| Crystal | Space group | Case | Method | Remark | Result | lab value |
|---|---|---|---|---|---|---|
| sodium chromium hafnium telluride NaCrHfTe4 | Cm | collinear AFM, moments changing sign from one (010) plane to the next | HSE06 | - | calculated bandgap energy 0.6 eV | - |
| Ti4Ru5Al | P4/mmm | - | PBEsol | - | calculated bandgap energy 0.0 eV | - |
| Ni2Ge (dinickel germanide) | P-62m | - | HISS+SOC | - | calculated bandgap energy 0.0 eV | - |
| TiSn2SSe5 | P3m1 | - | SCAN | doubtful: it includes the strain energy of another functional's geometry | ΔE_f -0.7 eV atom⁻¹ | - |
| CsNa2AsSe4 | I-42m | - | HSE06 | - | calculated bandgap energy 2.4 eV | - |
| intermetallic MnFe3Ga4 | P4/mmm | - | r²SCAN | doubtful: it includes the strain energy of another functional's geometry | ΔE_f 0.1 eV atom⁻¹ | - |
| intermetallic Cr3Co | Pm-3n | - | PBEsol | - | N(E) within ~0.2 eV of E_F 1.452 states/eV per atom; spin polarization near E_F -9.13 %; shear modulus (VRH average) 130.8 GPa; isotropic Young's modulus in the Voigt–Reuss–Hill (VRH) scheme 338.9 GPa; second-order elastic constant C11 511.3 GPa; second-order elastic constant C12 158.8 GPa | - |
| CO2 (carbon dioxide) | Pnma | under an applied pressure of 2 GPa | HSE06+D3 | - | mean atomic volume 13 Å³ per atom | CO2 (Pa-3) at ambient pressure: volume 14.82 Å³/atom (150 K, diffraction) |